Computed values

According to r2SCAN+rVV10, PdNiCu₃ (C2/c) has a volume per atom of 11.8 Å³/atom. According to PET-MAD-S 1.6 (machine-learned potential), Mg2Hg3Te5 (I-4m2) has a volume per atom of 34.8 Å³/atom. At the HSE06+D3 level, C₄O₂Se₄ (P2₁/c) shows a volume per atom of 20.4 Å³/atom. According to DFT-r2SCAN, Ba₂CuO₂F₂ (I4/mmm) (under an applied pressure of 8 GPa) has a volume per atom of 14.8 Å³/atom. At the rev-vdW-DF2 level, Na₂InNiF₈ (P2/m) shows a volume per atom of 13.4 Å³/atom. According to DFT-PBEsol, FePd₆Ir (P4/mmm) (remark: doubtful) has a volume per atom of 14.2 Å³/atom. When C8H9BrN2O3 (P-1) is measured, the volume is 10.96 Å³/atom (298 K, diffraction). At the SevenNet-0+D3(BJ) (machine-learned potential) level, C₈H₉BrN₂O₃ (P1̄) (remark: doubtful: it relaxed to a cell whose proportions differ from the given one's by over 8%) shows a volume per atom of 10.6 Å³/atom. At the DFT-r2SCAN level, Pb5Ge3O8 (Cm) shows a volume per atom of 17.9 Å³/atom.